| Formula | Space group | System | Theory | Remark | Result | experiment |
|---|---|---|---|---|---|---|
| trigonal CTa$_2$ | P$\bar{3}$m1 | on the lattice of CV2 | MACE-MPA-0 (machine-learned potential) | - | wavenumber of the lowest-lying optical phonon at the Brillouin zone centre (negative if imaginary) 170.6 cm^-1 | - |
| PdFe | P-6m2 | - | BLYP | - | atomic volume 14.7 Å³ per atom | - |
| monoclinic zirconium platinum sulfide ZrPtS$_4$ | P2/m | +3% uniaxial strain along [001], other dimensions held | GW (G0W0@PBE) | - | calculated min. direct gap 1.423 eV | - |
| orthorhombic AlB$_2$P$_3$ | Cmcm | at 6 GPa | rev-vdW-DF2 | - | maximum first-shell bond length around boron 1.893 Å; relative volume change -16.00 % | - |
| B20 MnSi | - | -1.5% biaxial strain in the (001) plane | LDA | - | net spin moment 0.32 μ_B/atom | unstrained MnSi (B20, P213): saturation moment per atom 0.2 μB (spontaneous moment per Mn; helimagnetic in zero field) |
| rhombohedral FeCs$_2$S$_2$O$_8$ | R$\bar{3}$m | - | PBE+U | - | net spin moment 0.00 μ_B/atom | - |
| orthorhombic platinum nickel silicide PtNiSi$_2$ | Pmc2$_1$ | -1% biaxial strain in the (010) plane | LDA | - | maximum first-shell bond length around silicon 2.711 Å; relative change in the (010) interplanar spacing 1.032 % | - |
| W3MoO12 | I4mm | - | PET-OMat-S (machine-learned potential) | - | atomic volume 14.3 Å³ per atom | - |
| monoclinic GaCdS$_2$Cl | P2/m | - | MACE-MPA-0 (machine-learned potential) | - | wavenumber of the lowest-lying optical phonon at the Brillouin zone centre (negative if imaginary) -32.99 cm^-1 | - |
| gallium phosphide GaP | - | - | GLLB-SC | - | effective mass of electrons 0.32 mₑ | electron mass 0.25 m_e (n-type, cyclotron mass, B along [100], pulsed-field cyclotron resonance) |
| tetragonal Na$_4$SSe | P4/mmm | - | GW (G0W0@PBE) | - | calculated min. direct gap 3.911 eV | - |
| monoclinic barium indium niobium oxide Ba$_4$InNbO$_8$ | C2/m | +3% biaxial strain in the (100) plane, other dimensions held | r2SCAN | doubtful | direction-averaged hole mass m$_h$ (harmonic mean) 1.926 mₑ | - |
| ZrIr4Hg | F-43m | - | PBE | - | D(E) averaged from about 0.2 eV below to about 0.2 eV above E$_F$ 0.884 states/eV per atom | - |
| trigonal mercury manganese telluride HgMnTe$_2$ | P$\bar{3}$m1 | - | WC | - | calculated bandgap 0.00 eV | - |
| rock-salt YbSe | Fm-3m | - | SevenNet-0 (machine-learned potential) | - | atomic volume 25.9 Å³ per atom | volume 22.67 Å³/atom (diffraction) |
| BaCaHfZrO6 | I-4 | +0.5% biaxial strain in the (100) plane | MACE-MPA-0 (machine-learned potential) | - | energy relative to the unstrained structure 0.684 meV atom⁻¹; mean in-plane stress σ$_∥$ (positive = tensile) 1.529 GPa | - |
| vacancy-ordered double perovskite K2TiCl6 | - | - | B3LYP | - | calculated min. direct gap 3.778 eV | - |
| In4GaAs2Bi3 | I-4m2 | on the lattice of In4GaAs2Sb3 | revPBE+D3(BJ) | - | calculated bandgap 0.00 eV | - |
| trigonal cobalt nickel silicide CoNi$_2$Si$_6$ | P$\bar{3}$m1 | - | PBEsol | - | heat of formation -0.53 eV atom⁻¹ | - |
| tetragonal vanadium niobium oxide VNbO$_4$ | P$\bar{4}$2$_1$m | spins ferromagnetic | PBE | - | lattice parameter a 4.723 Å; length of lattice vector c 5.978 Å; density 5.176 g cm⁻³; mean nearest-neighbour distance 1.983 Å | - |
| Na2BaNBr | P4/mmm | +1% biaxial strain in the (110) plane | PBEsol | - | D(E) averaged from about 0.2 eV below to about 0.2 eV above E$_F$ 0.320 states/eV per atom; energy relative to the unstrained structure 1.009 meV atom⁻¹; mean in-plane stress σ$_∥$ (positive = tensile) 0.676 GPa | - |
| hexagonal Ag-Pd-Sn compound Ag$_3$Pd$_3$Sn$_2$ | P$\bar{6}$m2 | - | PBEsol | - | D(E) averaged from about 0.2 eV below to about 0.2 eV above E$_F$ 0.432 states/eV per atom | - |
| PtCu2 | I4/mmm | - | PBEsol | - | D(E) averaged from about 0.2 eV below to about 0.2 eV above E$_F$ 0.369 states/eV per atom; Fermi-surface average of v$_F$ 7.881 10⁵ m/s | - |
| tetragonal TiHf$_2$SiO$_8$ | I$\bar{4}$m2 | - | PBEsol | - | atomic volume 11.5 Å³ per atom | - |